Computed values

[PBE+D3(BJ)] Ga4TeSeS2 (P3m1), -3.6% biaxial strain in the (0001) plane (remark: without LO-TO splitting): highest phonon wavenumber at q = 0 (without LO–TO splitting) = 354 1/cm
[LDA] iron selenide, 2D slab, -2% uniaxial strain along a shortest lattice vector (remark: doubtful; without LO-TO splitting): highest phonon wavenumber at q = 0 (without LO–TO splitting) = 362 1/cm
[r2SCAN] NaO4I (I41/a) (remark: without LO-TO splitting): highest phonon wavenumber at q = 0 (without LO–TO splitting) = 849 1/cm [measured: highest zone-centre phonon 847.3 cm⁻¹ (powder, 293 K, Raman)]
[PET-OMAD-S (machine-learned potential)] Mo6SbSe8 (R-3) (remark: without LO-TO splitting): highest phonon wavenumber at q = 0 (without LO–TO splitting) = 304 1/cm
[PBEsol] B2 cobalt aluminide, on the lattice of CoFe (remark: without LO-TO splitting): highest phonon wavenumber at q = 0 (without LO–TO splitting) = 354 1/cm
[PBEsol] GeSi11 (Pmm2) (remark: without LO-TO splitting): highest phonon wavenumber at q = 0 (without LO–TO splitting) = 505 1/cm
[PBEsol] Fe6PtNi (P4/mmm) (remark: without LO-TO splitting): highest phonon wavenumber at q = 0 (without LO–TO splitting) = 297 1/cm
[PBE] TiNi2Zn intermetallic (Pmmm) (remark: without LO-TO splitting): highest phonon wavenumber at q = 0 (without LO–TO splitting) = 278 1/cm
[PBEsol] orthorhombic calcium chloride (Pnnm), +2% biaxial strain in the (100) plane, other dimensions held (remark: without LO-TO splitting): highest phonon wavenumber at q = 0 (without LO–TO splitting) = 234 1/cm
[MACE-MPA-0 (machine-learned potential)] rubidium vanadium chloride RbVCl3 (P63/mmc), +2.25% biaxial strain in the (0001) plane (remark: without LO-TO splitting): highest phonon wavenumber at q = 0 (without LO–TO splitting) = 252 1/cm
[PET-MAD-S 1.6+D3(BJ) (machine-learned potential)] InGaS2 (P63mc) (remark: without LO-TO splitting): highest phonon wavenumber at q = 0 (without LO–TO splitting) = 332 1/cm
[LDA] CoPt intermetallic (Pm-3m) (remark: without LO-TO splitting): highest phonon wavenumber at q = 0 (without LO–TO splitting) = 212 1/cm
[PBEsol] matlockite-type SrFCl (P4/nmm) (remark: without LO-TO splitting): highest phonon wavenumber at q = 0 (without LO–TO splitting) = 311 1/cm
[SevenNet-l3i5 (machine-learned potential)] gold aluminum selenide AuAlSe2 (P3m1) (remark: without LO-TO splitting): highest phonon wavenumber at q = 0 (without LO–TO splitting) = 341 1/cm
[EAM (force field)] TiW intermetallic (Pm-3m), -2.4% uniaxial strain along [111] (remark: without LO-TO splitting): highest phonon wavenumber at q = 0 (without LO–TO splitting) = 282 1/cm
[PBE] VZn3 intermetallic (Pm-3m) (remark: without LO-TO splitting): highest phonon wavenumber at q = 0 (without LO–TO splitting) = 260 1/cm
[PBE+D3(BJ)] WMoSSe3 (Cm), +3.6% shear strain between [010] and [100] (remark: without LO-TO splitting): highest phonon wavenumber at q = 0 (without LO–TO splitting) = 399 1/cm
[SevenNet-0 (machine-learned potential)] aluminum indium oxide AlInO3 (R32) (remark: without LO-TO splitting): highest phonon wavenumber at q = 0 (without LO–TO splitting) = 639 1/cm
[MACE-MPA-0 (machine-learned potential)] B2 ruthenium aluminide, -1.2% biaxial strain in the (001) plane (remark: without LO-TO splitting): highest phonon wavenumber at q = 0 (without LO–TO splitting) = 303 1/cm
[MACE-MPA-0 (machine-learned potential)] beta-MgPd3 (Pm-3m) (remark: without LO-TO splitting): highest phonon wavenumber at q = 0 (without LO–TO splitting) = 229 1/cm
[PET-OMat-S (machine-learned potential)] Zn2STe (P-4m2) (remark: without LO-TO splitting): highest phonon wavenumber at q = 0 (without LO–TO splitting) = 247 1/cm
[PBEsol] wurtzite gallium nitride (remark: without LO-TO splitting): highest phonon wavenumber at q = 0 (without LO–TO splitting) = 676 1/cm [measured: highest zone-centre phonon 692 cm⁻¹ (300 K, inelastic x-ray scattering)]
[PET-OMAD-S (machine-learned potential)] strontium tungsten oxide SrWO3 (Pm-3m) (remark: without LO-TO splitting): highest phonon wavenumber at q = 0 (without LO–TO splitting) = 662 1/cm
[GFN1-xTB (tight binding)] Bi4TeSe3 (R-3m) (remark: without LO-TO splitting): highest phonon wavenumber at q = 0 (without LO–TO splitting) = 167 1/cm